First-principles data

With PET-OMAD-S (machine-learned potential), we obtain for Ca3AsBrCl2 (space group P4/mmm) a mean atomic volume of 27.1 Å3/atom.
Calculations on YPdMgGe2 (space group I-4m2) with GGA-PBEsol yield a mean atomic volume of 18.4 Å3/atom.
Calculations on Sr3PbSe4 (space group P4/mmm) (+1% biaxial strain in the (001) plane) with r²SCAN yield a unit-cell parameter a of 4.462 Å, a c-axis length of 12.49 Å, a mass density of 5.250 g/cm3, a ⟨dNN⟩ of 3.113 Å, a shortest Sr–X distance (X in the first shell) of 3.097 Å and a longest center-to-vertex distance in the Sr coordination polyhedron of 3.155 Å.
With HSE, we obtain for beta-Sn (ε_[110] = -1.5%, uniaxial) a near-Fermi-level density of states (DOS, window half-width ≈ 0.2 eV) of 0.413 states/eV per atom and a ⟨vF⟩ of 14.23 10⁵ m/s.
With GGA-PBEsol, we obtain for Zn3CoN (space group P4/mmm, #123) (+2% [001] uniaxial strain, lateral dimensions fixed) a wavenumber of the lowest-lying optical phonon at the Brillouin zone centre (negative if imaginary) of -120.3 1/cm.
With GGA-PBEsol, we obtain for In2Ti2O7 (space group C2/m) (-3% biaxial strain in the (001) plane) a wavenumber of the lowest-lying optical phonon at the Brillouin zone centre (negative if imaginary) of 82.65 1/cm.
With r²SCAN+D3(BJ), we obtain for K2Li2SeTe (space group P4mm) (+1.2% uniaxial strain along [110]) a strain energy of 0.535 meV atom⁻¹ and an applied uniaxial stress (σ > 0 for tension) of 0.534 GPa.
With HSE, we obtain for CuScSn (space group P63mc, #186) a mean atomic volume of 19.2 Å3/atom.
Calculations on SnSi4C5 (space group Imm2, #44) with r²SCAN yield a mean atomic volume of 11.3 Å3/atom.
Calculations on CuCdAlS3 (space group Cm) (+2% biaxial strain in the (001) plane) with r²SCAN yield a calculated band gap of 1.04 eV.
With rVV10, we obtain for AsOF (space group P-1, #2) (remark: without LO-TO splitting) a highest phonon wavenumber at q = 0 (without LO–TO splitting) of 645 1/cm.
Calculations on LuAl (space group Pm-3m, #221) (ε_[001] = +1.6%, uniaxial) with GGA-PBEsol yield a near-Fermi-level density of states (DOS, window half-width ≈ 0.2 eV) of 0.405 states/eV per atom, a ⟨vF⟩ of 6.348 10⁵ m/s, a strain energy of 0.490 meV atom⁻¹ and an applied uniaxial stress (σ > 0 for tension) of 0.476 GPa.
With HSE, we obtain for LuCu2GaS4 (space group I-4) (remark: without LO-TO splitting) a highest phonon wavenumber at q = 0 (without LO–TO splitting) of 345 1/cm.
Calculations on AlFeB2O6 (space group R-3) with PET-OMat-S (machine-learned potential) (remark: not the ground state) yield a bulk modulus B0 of 193 GPa.
Calculations on BaPdH6 (space group R-3m, #166) with PBEsol+SOC (remark: without LO-TO splitting) yield a highest phonon wavenumber at q = 0 (without LO–TO splitting) of 1962 1/cm.
Calculations on CsKSeS (space group P3m1, #156) with WC yield an electron band mass of 0.42 m_e.
With GFN1-xTB (tight binding), we obtain for WMoS4 (space group R3m) (remark: doubtful: it relaxed to a cell whose proportions differ from the given one's by over 8%) a wavenumber of the lowest-lying optical phonon at the Brillouin zone centre (negative if imaginary) of 26.02 1/cm.
Calculations on MgZn5Te2Se4 (space group Cm, #8) with r²SCAN yield a harmonic mean of the directional hole effective masses of 0.393 m_e and a highest phonon frequency at q = 0 for the cell used in the calculation of 319.7 1/cm.
Calculations on Si4CGe3 (space group Amm2, #38) with GGA-PBEsol yield a near-Fermi-level density of states (DOS, window half-width ≈ 0.4 eV) of 0.122 states/eV per atom.
Calculations on FrLuO2 (space group P63/mmc) with r²SCAN yield a mean atomic volume of 18.5 Å3/atom.
Calculations on VTa2W3 (space group P4/mmm, #123) with r²SCAN yield a basal-plane resistivity due to electron-phonon scattering at 300 K of 8.201 uOhm cm, a phonon-limited electrical resistivity ρc at 300 K of 10.87 uOhm cm, a total EPC strength λ of 0.507 and a mean free path le of conduction electrons at 300 K of 8.744 nm.
Calculations on hcp Al (space group P63/mmc) (-0.8% uniaxial strain along [0001]) with EAM (force field) yield a mean atomic volume of 17.0 Å3/atom. In experiments on unstrained Al (Fm-3m), the volume is 16.60 Å³/atom (diffraction).
Calculations on LiCo2GaS4 (space group I-42m) with GGA-PBEsol yield a formation energy from the elements of -0.60 eV per atom.
With r²SCAN+D4, we obtain for Mg2HgZn2Te5 (space group R3m, #160) a mean atomic volume of 31.6 Å3/atom.
Calculations on Sc3Au2Zn (space group P4/mmm) with GGA-PBEsol yield a formation energy from the elements of -0.69 eV per atom.
Calculations on Cd2SeTe (space group R3m, #160) with r²SCAN yield a mean atomic volume of 32.0 Å3/atom.
With rev-vdW-DF2, we obtain for Ca2P (space group R-3m, #166) a near-Fermi-level density of states (DOS, window half-width ≈ 0.4 eV) of 0.538 states/eV per atom.
With GGA-PBEsol, we obtain for rock-salt HfC (space group Fm-3m) a near-Fermi-level density of states (DOS, window half-width ≈ 0.4 eV) of 0.145 states/eV per atom, a Hill-averaged shear modulus GH of 192.7 GPa, a modulus of elasticity (Hill average) of 462.1 GPa, an elastic tensor component C11 of 550.6 GPa, an elastic tensor component C12 of 108.2 GPa and an elastic tensor component C44 of 175.8 GPa. As measured, it has a shear modulus of 179 GPa (rock salt), a Young's modulus of 424.4 GPa (NaCl type, 298 K, sample density 11.94 g/cm3, not fully dense), a C11 of 500 GPa, a C12 of 114 GPa (B1 NaCl, 298 K) and a C44 of 180 GPa.
With r²SCAN, we obtain for Mg2Cd5S7 (space group R3m, #160) a formation energy from the elements of -1.06 eV per atom.
With GGA-PBEsol, we obtain for Sn5S3Se2 (space group R-3m) (on the lattice of Pb5S3Se2) a ⟨dNN⟩ of 2.983 Å and a ⟨d⟩ from the Sn site to its 6 NNs of 2.991 Å.
Calculations on Zr2TiSe6 (space group C2/m, #12) with r²SCAN+rVV10 (remark: without LO-TO splitting) yield a highest phonon wavenumber at q = 0 (without LO–TO splitting) of 274 1/cm.
With MACE-MPA-0 (machine-learned potential), we obtain for RbLiAg2Te2 (space group P-3m1) a formation energy from the elements of -0.63 eV per atom.